r²SCAN gives strontium metasilicate (SrSiO3) (Pm-3m) an E_form of -3.00 eV atom⁻¹. In experiments on SrSiO3 (C2/c), the formation enthalpy is -1633 kJ/mol, or -3.386 eV/atom (298 K, Kubaschewski's thermochemical tables).
r²SCAN gives Mg2TiC2 (P-3m1) an E_form of -0.04 eV atom⁻¹.
r²SCAN predicts that Hf2FeIr5B2 (P4/mbm) has an E_form of -0.76 eV atom⁻¹.
r2SCAN+rVV10 predicts that TlAuSe (P63/mmc) has an E_form of -0.21 eV atom⁻¹.
r²SCAN gives MgNb2O4 (Pnnm) an E_form of -2.75 eV atom⁻¹.
r²SCAN predicts that Li3In2GaSn3 (Imm2) has an E_form of -0.28 eV atom⁻¹.
r2SCAN+rVV10 gives TlFe2VS4 (Cm) an E_form of -0.70 eV atom⁻¹.
r²SCAN predicts that TiFeCoGe (P4/nmm) has an E_form of -0.38 eV atom⁻¹.
r2SCAN+rVV10 predicts that TiPoI8 (C2) has an E_form of -0.53 eV atom⁻¹.
r²SCAN predicts that Sr2Lu2O5 (P21/m) has an E_form of -3.44 eV atom⁻¹.
r2SCAN+rVV10 gives RbLu2ScO5 (R3m) an E_form of -3.38 eV atom⁻¹.
r2SCAN+rVV10 predicts that GeAs4Te4 (P-3m1) has an E_form of 0.04 eV atom⁻¹.